HoNi₃Ge₇ (R-3c) by PBE → lattice parameter a 7.863 Å, lattice constant c 19.97 Å
LiBS2 (P3m1), +2% uniaxial strain along [0001] by PBEsol → orientationally averaged effective hole mass (harmonic average) 0.879 m_e
TaVSe5 (I4mm) by PBEsol → ρ_calc 4.108 g/cc, avg. NN distance rNN 2.333 Å, lattice parameter a 6.575 Å, lattice constant c 11.72 Å, avg. NN distance at the V site (5 neighbors) 2.337 Å
TlSe-type TlInS₂ (I4/mcm), +1.5% shear, axes [001] and [100] by PET-OMAD-S (machine-learned potential) → E_strained − E_unstrained 0.176 meV per atom, tangential stress 0.149 GPa
Ca3TiCAs2 (P-6m2), at 2 GPa by PBE (remark: not the ground state) → volume change -3.449 %
PtCu (P-6m2) by SCAN → density of states within about 0.2 eV of the Fermi energy 0.374 states/eV per atom, average band velocity magnitude at EF 8.052 10⁵ m/s
AuCuSn₂ (Imm2) by PBEsol → maximum distance from Cu to its first-shell neighbors 2.836 Å
Co2SiO4 (Fd-3m), +2% uniaxial strain along [001] by PBE → volume 9.8 Å3/atom; vs experimental value: unstrained Co2SiO4 (Pnma): volume = 10.54 Å³/atom (diffraction)
SrCaPI (Pmm2), at 4.5 GPa by optB88-vdW → theoretical direct gap Eg,dir 1.142 eV
Rb₂TaNbO₆ (Fm-3m), at the lattice parameters of K₂TaNbO₆ by SCAN → conduction-band effective mass 0.42 m_e
ordered ZnS₀.₂Te₀.₈ (R3m) by PET-OMat-S (machine-learned potential) → heat of formation -0.50 eV/atom
Sn₂CGe (P6₃mc) by LDA → density of states within about 0.2 eV of the Fermi energy 0.150 states/eV per atom
TaNb₂C₃ (P-3m1) by MACE-MPA-0 (machine-learned potential) → elastic tensor component C44 222.4 GPa, Poisson's ratio νH in the Hill approximation 0.269, vL (polycrystal) 7.837 km s⁻¹, polycrystalline transverse sound velocity 4.408 km s⁻¹, Debye temperature from elastic constants 649.6 K
ordered Hf₀.₅Ti₀.₅Si₂ (C2/m) by LDA → heat of formation -0.65 eV/atom
CuFePt₂F₁₂ (P-1), -1.5% uniaxial deformation along [100] by PBEsol → theoretical electronic band gap 0.00 eV
Tm₅Co₂Bi (I4/mcm) by PBE → heat of formation -0.37 eV/atom